Simulation summary

Formula & Space group & System & Method & Remark & Result & lab value \\
\hline
Cs2K3NaH4F2 & C2 & +1.5% biaxial strain in the (001) plane, other dimensions held & r2SCAN meta-GGA & - & softest optical mode frequency at q = 0 (negative if unstable) -44.77 cm^-1; average high-frequency dielectric constant 2.452; direction-averaged n(0) 1.566 & - \\
Ba2SrLa3N3O3 & Cm & - & MACE-MPA-0+D3(BJ) (machine-learned potential) & - & speed of sound (shear waves, polycrystal) 2.750 km/s; elastic Debye temperature θD 342.0 K & - \\
trigonal silver aluminum selenide (AgAlSe2) & P3m1 & +0.5% uniaxial strain along [1-100] & DD-RSH-CAM & - & calculated minimum vertical band gap 2.031 eV & unstrained AgAlSe2 (chalcopyrite, I-42d): band gap 2.55 eV \\
monoclinic ScTeSe & Cm & - & PET-MAD-S 1.6 (machine-learned potential) & - & ΔEf -1.32 eV atom⁻¹ & - \\
cubic LaSn2 & Fd-3m & on the lattice of LaIn2 & HSE06 hybrid DFT & - & DOS within ~0.2 eV of EF 0.773 states/eV per atom & - \\
triclinic CdInGaTe2S2 & P1 & on the lattice of ZnInGaTe2S2 & HSE06 hybrid DFT & - & calculated minimum vertical band gap 1.879 eV & - \\
hexagonal FeIn & P6/mmm & - & SCAN+rVV10 & - & ΔEf 0.03 eV atom⁻¹ & - \\
cinnabar (mercury sulfide) & - & +2.25% shear strain between [0001] and [1-100] & rVV10 & without LO-TO splitting & highest phonon wavenumber at q = 0 (without LO–TO splitting) 314 cm^-1 & unstrained HgS (P3121): highest zone-centre phonon 342 cm⁻¹ (Raman and infrared spectroscopy) \\